Computed values

We ran r²SCAN on the (001) surface of MoSi2-type Ti2Zn (10.7 Å slab) and found that its vacuum work function is 3.96 eV.

When a sheet of NbSTe [R3m] (3 layers) is calculated with LDA (remark: doubtful), the vacuum work function is 5.14 eV.

We ran PBE+D4 on the (010) surface of Ca2GaSb [Amm2, no. 38] (4.6 Å slab) and found that its vacuum work function is 3.00 eV.

We ran LDA on the (110) surface of PtSn4 [Ccce, no. 68] (8.3 Å slab) and found that its vacuum work function is 4.42 eV. Experimentally, PtSn4 (orthorhombic PtSn4, Ccce) has a work function of 4.7 eV (film, (010) face, photoemission secondary electron cut-off).